Simulation summary

| crystal | space group | system | theory | remark | volume per atom [Å3/atom] | experiment |
|---|---|---|---|---|---|---|
| WIrCoCu | F-43m | at 6 GPa | SevenNet-l3i5 (machine-learned potential) | - | 13.3 | - |
| PbCdF4 | P4/mmm | at 15 GPa | PET-OMat-S+D3(BJ) (machine-learned potential) | - | 13.5 | - |
| monoclinic Al$_{5}$Pt$_{2}$Ti | P2/m | - | rMS-RPBEl | - | 15.2 | - |
| stannite-type copper zinc silicon sulfide | - | - | r2SCAN | - | 17.9 | Cu2ZnSiS4 (Pmn21): volume = 18.26 Å³/atom (296 K, diffraction) |
| hexagonal Zr$_{3}$O | P6$_{3}$22 | - | r²SCAN+rVV10 | - | 17.8 | Zr3O (R-3c): volume = 17.83 Å³/atom (diffraction) |
| trigonal Hf$_{2}$TeSe$_{6}$ | P-31m | - | rev-vdW-DF2 | - | 26.0 | - |
| rock-salt LaN | Fm-3m | at 3 GPa | LDA | - | 17.4 | LaN (Fm-3m) at ambient pressure: volume = 18.62 Å³/atom (diffraction) |
| TiVMo2O6 | R3 | - | PBEsol | doubtful | 10.2 | - |
| orthorhombic YLa$_{3}$Zn$_{2}$O$_{8}$ | Amm2 | - | PBEsol | - | 13.2 | - |
| tetragonal ZnHfMg | P4/nmm | - | HSE06 | - | 19.6 | - |
| tetragonal Ga$_{5}$Sc$_{4}$La | P4/mmm | - | r2SCAN | - | 20.2 | - |
| SiBr3 | R-3 | - | PBEsol+D3 | - | 30.6 | SiBr3 (C2/m): volume = 33.76 Å³/atom (173 K, diffraction) |
| trigonal AlHgCsF$_{6}$ | P312 | - | PET-MAD-S 1.6 (machine-learned potential) | - | 19.1 | - |
| tetragonal AgOsSc$_{2}$ | P4/mmm | - | PBEsol | - | 17.8 | - |
| UCu2Si2 | P4/nmm | +2% biaxial strain in the (100) plane | PBEsol | - | 15.5 | unstrained UCu2Si2 (I4/mmm): volume = 15.75 Å³/atom (diffraction) |
| TiGeSe | P4/nmm | - | PET-OMAD-S (machine-learned potential) | - | 16.6 | - |
| cubic CoTiSi | F-43m | - | PBEsol | - | 13.9 | - |
| monoclinic C$_{2}$H$_{6}$Hg | P2$_{1}$/c | under 1 GPa pressure | PBEsol+D3(BJ) | - | 8.9 | - |
| C6N12O16 | P21/c | at 2 GPa | r²SCAN+D3(BJ)-ATM | - | 10.7 | C6N12O16 (P21/c) at ambient pressure: volume = 12.14 Å³/atom (298 K, diffraction) |
| Cu2ZnSnS4 | Aem2 | - | PBEsol | - | 19.6 | Cu2ZnSnS4 (I-4): volume = 20.02 Å³/atom (293 K, diffraction) |
| tetragonal V$_{2}$Mo$_{3}$ | P4/mmm | - | PBEsol | - | 14.3 | - |
| trigonal Zn$_{2}$BaAs$_{2}$ | P-3m1 | -2% equibiaxial strain in (0001) | r2SCAN | - | 23.4 | unstrained Zn2BaAs2 (Pnma): volume = 23.19 Å³/atom (diffraction) |
| Ca5MgTe5S | Cm | +0.75% biaxial strain in the (100) plane | PET-MAD-S 1.6+D3(BJ) (machine-learned potential) | - | 29.5 | - |
| monoclinic Bi$_{5}$GeS$_{5}$ | C2/m | - | r2SCAN | - | 26.9 | - |